Rh2Ge (No. 62) | r²SCAN | net magnetization 0.00 μ_B/atom
Fe8Al (R-3) | r²SCAN | volume per atom 11.9 Å^3/atom
TiP-type HfAs (P63/mmc) | r²SCAN | shear modulus G 72 GPa | elastic modulus 184 GPa
RbFeSiO4 (No. 8) | r2SCAN+U | calculated density 3.25 g/cm^3
FeHfTaO6 (No. 113) | GGA-PBE | net magnetization 0.00 μ_B/atom
Ti3Fe3BeGe2 (No. 189) | r²SCAN | shear modulus G 92.2 GPa | elastic modulus 225 GPa
PdTlPb (No. 64) | r²SCAN | calculated density 11.93 g/cm^3 | ΔE vs. competing phases -1 meV atom⁻¹ | cohesion energy 3.20 eV atom⁻¹ | electronic density of states at the Fermi level N(E_F) 0.38 per eV per atom
LiSmSe2 (No. 141) | GGA-PBE | heat of formation -1.67 eV atom⁻¹
Ba2Be2O3Te (R32) | GGA-PBE | net magnetization 0.00 μ_B/atom
MgTi2C (P63/mmc) | r²SCAN | net magnetization 0.00 μ_B/atom
Ce2CrN3 (Immm) | r²SCAN | net magnetization 0.00 μ_B/atom
Rh2Pt (Fddd) | GGA-PBEsol | volume per atom 14.0 Å^3/atom
TlV(SO4)2 (No. 12) | r²SCAN (remark: the magnetic order is undecided) | highest magnetic moment on any atom 1.55 μB | spontaneous magnetization 0.13 T | energy of the lowest non-ferromagnetic order relative to the ferromagnetic state 0.0 meV per magnetic atom
Li3ScO2(N3)2 (No. 12) | r²SCAN | calculated E_g 3.75 eV
TlFe3O6 (P312), element: Fe | PBEsol+U+V | mean U_LR 6.74 eV | metal–ligand Hubbard ⟨V⟩ (LR) 1.14 eV | PBEsol+U+V d-orbital weight at the VBM 15 %
La(OH)3·H2O (No. 6) | r2SCAN+rVV10 | volume per atom 9.1 Å^3/atom
antifluorite Li2Se (No. 225) | r2SCANh | volume per atom 17.9 Å^3/atom [experiment: volume = 18.05 Å³/atom (diffraction)]
Co2TaSi (Fm-3m) | r²SCAN | net magnetization 0.73 μ_B/atom
Lu2In3Ta5O20 (P2/c) | a learned potential, on a structure that the potential relaxed and DFT didn't | equilibrium volume V_0 from ML force field relaxation only (no DFT relaxation) 12.08 Å^3/atom | MLIP formation energy (MLIP-relaxed structure, no DFT relaxation) -3.029 eV atom⁻¹ | MLP-predicted formation energy with respect to competing phases for a structure relaxed by the MLP only, without DFT 9 meV atom⁻¹
Co2MnSi (No. 221) | GGA-PBE | heat of formation -0.34 eV atom⁻¹ [experiment: Co2MnSi (Fm-3m): formation enthalpy = -169.6 kJ/mol (powder, 298 K, high-temperature direct synthesis calorimetry)]
Ta5WC4 (No. 194) | r²SCAN | volume per atom 12.5 Å^3/atom
Rb2InCrCl6 (No. 225) | r2SCAN+U+rVV10 | calculated density 3.24 g/cm^3 | ΔE vs. competing phases 48 meV atom⁻¹
KCuO (No. 139) | HSE | calculated E_g (direct) 2.92 eV
monoclinic NiCo2Se4 | r²SCAN | heat of formation -0.31 eV atom⁻¹
Na4Sn3S8 (No. 81) | r²SCAN | calculated density 2.80 g/cm^3 | ΔE vs. competing phases 68 meV atom⁻¹ | cohesion energy 3.37 eV atom⁻¹ [experiment: Na4Sn3S8 (monoclinic): density = 3.23 g/cm³ (directly measured)]
Hf2Ti3S2 (P63/mmc) | r²SCAN | heat of formation -0.91 eV atom⁻¹
LaCu2BS4 (No. 40) | HSE | calculated E_g (direct) 2.45 eV
C2H6O2Se (No. 2) | r2SCAN+D4 | net magnetization 0.00 μ_B/atom
Zr3Os (I-42m) | r²SCAN | calculated density 9.26 g/cm^3 | ΔE vs. competing phases 16 meV atom⁻¹ | cohesion energy 6.59 eV atom⁻¹ | electronic density of states at the Fermi level N(E_F) 1.20 per eV per atom
MnMoTeBr3 (Cmc21) | r2SCAN+U+rVV10 | highest magnetic moment on any atom 4.42 μB | spontaneous magnetization 0.00 T | energy of the lowest non-ferromagnetic order relative to the ferromagnetic state -67.7 meV per magnetic atom
Pb2MnTeO6 (No. 146) | r2SCAN+U | volume per atom 13.4 Å^3/atom
TiGe2O6 (No. 5) | HSE | volume per atom 15.8 Å^3/atom